With LDA, we obtain for orthorhombic Zn2ZrO4 [Imma] a hole eff. mass (directional harmonic avg.) of 1.369 mₑ.

With PET-OMat-S (machine-learned potential), we obtain for tetragonal CuRh4Ti5 [P4/mmm] (remark: doubtful: the cell is unstable against strain in DFT) a c11 of 140.3 GPa, a c12 of 215.9 GPa, a c13 of 152.0 GPa, a c33 of 189.1 GPa and a c44 of 52.42 GPa.

Calculations on hexagonal LiCaAs [P-6m2] with WC yield a lowest Γ-point phonon frequency excluding acoustic modes (imaginary reported as negative) of 94.87 cm⁻¹.

With HSE06, we obtain for monoclinic SrGa4Se7 [C2/c] a theoretical minimum direct energy gap of 1.834 eV.

With B3LYP, we obtain for KCoO2 [P4/nmm] (+2% biaxial strain in the (001) plane) (remark: not the ground state; without LO-TO splitting) a highest optical phonon frequency at Γ of 785 cm⁻¹.

With r²SCAN, we obtain for LaPd2Au4 [I4/mmm] (on the lattice of SrPd2Au4) an electrical resistivity at 300 K of 14.3 μΩ-cm.

Calculations on InBN2 [P-4m2] with PBEsol yield a c13 of 155.4 GPa, a c33 of 429.8 GPa, a c44 of 119.3 GPa, a Hill-averaged Poisson ratio of 0.278, a longitudinal wave velocity of the polycrystalline aggregate of 7.596 km s⁻¹ and a polycrystalline transverse sound velocity of 4.210 km s⁻¹.

With PBEsol, we obtain for hexagonal Ga2S3 [P61] (-1% biaxial strain in the (11-20) plane) an a of 6.368 Å, a unit cell dimension c of 17.84 Å, a D_calc of 3.718 g/cm³, a maximum first-shell bond length around gallium of 2.327 Å and a relative change in the (11-20) interplanar spacing of 0.590 %. In experiments on unstrained Ga2S3 (P61), a = 6.385, c = 18.04 Å (diffraction structure determination). In experiments on unstrained Ga2S3 (monoclinic, Cc), the density is 3.7 g/cm³ (298 K).